- Ta3Mn2Fe (space group P4/mmm), on the lattice of V3Mn2Fe: DFT (PBEsol) (remark: without LO-TO splitting) highest optical phonon frequency at Γ 343 1/cm
- tetragonal NiSrSi (space group P4/nmm): HSE06 hybrid DFT (remark: without LO-TO splitting) highest optical phonon frequency at Γ 352 1/cm
- Ca2Cd3Se4Te (space group Cm): DFT (PBEsol) (remark: without LO-TO splitting) highest optical phonon frequency at Γ 202 1/cm
- trigonal Sn<sub>2</sub>HfO<sub>6</sub> (space group P-31m), -1.2% uniaxial strain parallel to [0001]: DFT (PBEsol) (remark: without LO-TO splitting) highest optical phonon frequency at Γ 708 1/cm
- monoclinic SiP (space group C2/m), +3% uniaxial deformation along [010], cell otherwise fixed: HSE06+D3(BJ) (remark: without LO-TO splitting) highest optical phonon frequency at Γ 566 1/cm; vs experiment: unstrained SiP (Cmc21): highest zone-centre phonon = 554 cm⁻¹ (polarised Raman)
- monoclinic Sr<sub>3</sub>Ba<sub>3</sub>P<sub>3</sub>ICl<sub>2</sub> (space group Cm), -3.6% biaxial strain in (001), no Poisson relaxation: r2SCAN meta-GGA (remark: without LO-TO splitting) highest optical phonon frequency at Γ 271 1/cm
- chalcopyrite-type SnZnSb<sub>2</sub>, -3% uniaxial deformation along [110], cell otherwise fixed: DFT (PBEsol) (remark: without LO-TO splitting) highest optical phonon frequency at Γ 216 1/cm
- scheelite VLuO<sub>4</sub>, -1.2% isotropic strain within the (110) plane: DFT (PBEsol) (remark: without LO-TO splitting) highest optical phonon frequency at Γ 838 1/cm; vs experiment: unstrained VLuO4 (I41/a): highest zone-centre phonon = 830 cm⁻¹ (Raman)
- hexagonal IrCsTe<sub>2</sub> (space group P6<sub>3</sub>/mmc): HSE06 hybrid DFT (remark: without LO-TO splitting) highest optical phonon frequency at Γ 184 1/cm
- WZnAl2 (space group I-4m2), at 15 GPa: LDA+SOC (remark: without LO-TO splitting) highest optical phonon frequency at Γ 415 1/cm
- trigonal Au<sub>9</sub>Nb<sub>2</sub>Hf (space group P-3m1): DFT (PBEsol) (remark: doubtful: a missing or small moment may come from starting with too little spin, or none; without LO-TO splitting) highest optical phonon frequency at Γ 151 1/cm
- trigonal Zn<sub>6</sub>SSe<sub>4</sub>Te (space group P3m1): r2SCAN meta-GGA (remark: without LO-TO splitting) highest optical phonon frequency at Γ 317 1/cm
- trigonal Cd<sub>3</sub>Mg<sub>3</sub>Se<sub>2</sub>Te<sub>4</sub> (space group P3m1): DFT (PBEsol) (remark: without LO-TO splitting) highest optical phonon frequency at Γ 298 1/cm
- rhombohedral AlB<sub>4</sub>N<sub>4</sub>P (space group R3m), +3.6% shear, axes [11-20] and [1-100]: r2SCAN meta-GGA (remark: without LO-TO splitting) highest optical phonon frequency at Γ 1153 1/cm
- CaIn2SnO6 (space group R3), +1.5% biaxial strain in the (10-10) plane, other dimensions held: DFT (PBEsol) (remark: without LO-TO splitting) highest optical phonon frequency at Γ 569 1/cm
- trigonal MoNbSe<sub>3</sub>Te (space group P3m1), -2% isotropic strain within the (0001) plane: rVV10 (remark: without LO-TO splitting) highest optical phonon frequency at Γ 294 1/cm